DFT results

PBE gives C₂K₂Pt [P3̄m1, No. 164] (under biaxial strain of +1% in the (0001) plane) an average volume per atom of 24.8 Å³/atom.

PBE predicts that SZn [P6₃mc, No. 186] has an average volume per atom of 20.1 Å³/atom. Measurements on SZn (16-layer polytype, P63mc) find a volume of 19.78 Å³/atom (diffraction).

r²SCAN gives cristobalite-type BPO4 [I-4] (+2.25% biaxial strain in the (001) plane, other dimensions held) a lowest ω_opt(Γ) (< 0 if imaginary) of 219.5 1/cm.

bond-order (force field) predicts that wurtzite CdSe [P63mc] (+1.5% shear strain between [11-20] and [1-100]) (remark: without LO-TO splitting) has a maximum zone-center phonon frequency (no LO-TO splitting) of 229 1/cm.

PBEsol predicts that Bi3Sb5 [R3m] (-1.5% biaxial strain in the (0001) plane) (remark: doubtful) has a computed band-gap energy of 0.00 eV.

PBE predicts that CoFeLa₂Si₂ [P4̄m2, No. 115] (under biaxial strain of -1.5% in the (100) plane) has a DOS within ~0.2 eV of EF of 0.510 states/eV per atom.

rVV10 gives AlB₂N₂Sb [Cm, No. 8] a D_calc of 3.384 g/cm3, a mean nearest-neighbor separation of 1.666 Å, a unit-cell edge length a of 5.585 Å, a lattice parameter b of 7.739 Å, a c-axis lattice parameter of 5.051 Å and a cell angle beta (conventional cell) of 116.9 °.

PW91 predicts that a sheet of W2Se3S has a conduction-band effective mass of 0.36 m_e.